compound  symmetry  measured  theory  result
ErSi2  P6/mmm  a = 3.78 Å (hexagonal)  r2SCAN+D4  a-axis lattice constant 4.042 Å; c lattice constant 3.878 Å
Heusler Pd2SnTi  Fm-3m  a = 6.335 Å (cubic MnCu2Al-type full Heusler, 300 K, powder XRD)  optB88-vdW  a-axis lattice constant 6.459 Å
t-Na3PS4  -  a = 6.952, c = 7.076 Å (tetragonal)  MS2  a-axis lattice constant 6.918 Å; c lattice constant 7.063 Å
BaHgSe2  Pmc21  a = 4.358, b = 14.881, c = 7.59 Å (153 K, diffraction, on the paper's own axes)  r2SCANh  a-axis lattice constant 4.400 Å; unit cell dimension b 15.029 Å; c lattice constant 7.678 Å
Li2ZrF6  P-31m  a = 4.98, c = 4.66 Å  optB86b-vdW  a-axis lattice constant 4.987 Å; c lattice constant 4.662 Å
1T-Se2Sn  P-3m1  a = 3.81, c = 6.133 Å (hexagonal layered, powder X-ray diffraction)  PBE  a-axis lattice constant 3.871 Å
Ba2HgS5  Pnma  a = 12.19, b = 8.677, c = 8.371 Å (293 K, diffraction, on the paper's own axes)  B3LYP  a-axis lattice constant 12.382 Å; unit cell dimension b 8.982 Å; c lattice constant 8.631 Å
Ba3Ho2P4S16  Pbcn  a = 19.088, b = 10.248, c = 12.565 Å (293 K, diffraction, on the paper's own axes)  BLYP  a-axis lattice constant 19.974 Å; unit cell dimension b 10.665 Å; c lattice constant 13.053 Å
CuAl2-type FeGe2  -  a = 5.911, c = 5.001 Å (C16 type)  optB86b-vdW  a-axis lattice constant 5.868 Å; c lattice constant 4.914 Å
hcp Cd  P63/mmc  a = 2.979, c = 5.618 Å (HCP)  rVV10  a-axis lattice constant 3.058 Å; c lattice constant 5.729 Å
Ni3Ti-type Pd3Ti  -  a = 5.489, c = 8.964 Å  LDA  a-axis lattice constant 5.421 Å; c lattice constant 8.849 Å
INa  Fm-3m  a = 6.47 Å (fcc, 298 K)  AM05  a-axis lattice constant 6.513 Å
Cl4Ta  C2/m  a = 11.898, b = 6.775, c = 8.145 Å (diffraction cell quoted from ICSD 402406, on the paper's own axes)  HSE06+D3  a-axis lattice constant 11.702 Å; unit cell dimension b 6.722 Å; c lattice constant 8.111 Å; β 131.69 deg
IrSnZr  P-62c  a = 7.321, c = 7.322 Å (single crystal, single-crystal X-ray diffraction)  PBE  a-axis lattice constant 7.393 Å; c lattice constant 7.401 Å
NaYTe4O10  P42/nbc  a = 8.934, c = 13.485 Å (298 K, diffraction)  r2SCAN+D3  a-axis lattice constant 8.923 Å; c lattice constant 13.367 Å
LaNiO2  P4/mmm  a = 3.958, c = 3.363 Å (infinite-layer tetragonal, 300 K, powder XRD)  HSE06+D3  a-axis lattice constant 3.936 Å; c lattice constant 3.279 Å